First-principles data

Crystal  Space group  Theory  Bulk modulus [GPa]  lab value
NaLi5Cu3Sn3  P3m1  r2SCAN  42  -
ScHfN2  P4/nmm  r2SCAN  247  -
NiSeO3  Pnma  r²SCAN+U  115  -
GeNbSe  P4/nmm  r²SCAN+rVV10  62  -
CuNb4S8  F-43m  PBEsol  91  -
W4Mo  I4/mmm  r2SCAN  312  -
Li2Sr3B26  Pbam  r2SCAN  153  -
Na2BiSbO6  Pnn2  r2SCAN  102  -
Ni8Cu3Ga4Sn2Ge2  R-3m  r2SCAN  143  -
Sc5As4S2  C2/m  r2SCAN  74  -
CdBe4Te5  P21  r²SCAN+rVV10  56  -
LaCdTiNbO7  Imma  PBEsol  178  -
Lu4O2NH5  P-42m  r2SCAN  121  -
BaSr3Ti2Ge2O12  P4/mmm  r2SCAN  187  -
Na3CdOF3  P4/mmm  r²SCAN+rVV10  79  -
Sc8Ag4Ga3Sn  P4/mmm  r2SCAN  87  -
V2W3O14  R-3m  r²SCAN+U+rVV10  60  -
Na12(CN2)5  C2/m  r²SCAN+rVV10  33  -
Cr2AlC MAX phase  P63/mmc  PBEsol  203  bulk modulus = 166 GPa (compression in a diamond-anvil cell)
pyrochlore Pb2Ru2O7  -  r2SCAN  146  -
Ti2OsIr2Ge2  I-42d  r2SCAN  222  -
Li2Mg3Al2Te2Se5  P-3m1  r2SCAN  39  -
Y6Fe13Sn  I4/mcm  r2SCAN  83  -
B2 FeSi  -  PBEsol  261  bulk modulus = 225 GPa (powder, experimental equation of state to 67 GPa)
Cs2(S7O22)(SO3)  P1  r²SCAN+rVV10  14  -
Ba2FeS4  P-1  r²SCAN+rVV10  42  -
Mn2Ti7N9  Fm-3m  r2SCAN  252  -
Cd14TiTe16  P-421m  r²SCAN+rVV10  36  -
Ir2Cu3  R-3m  r2SCAN  228  -
Ag23Hg(AsO4)7(SO4)  C2  r2SCAN  74  -
Ni2RuWRe2O12  Cmmm  r2SCAN  211  -
CoNb2O3  P4/mmm  PBEsol  249  -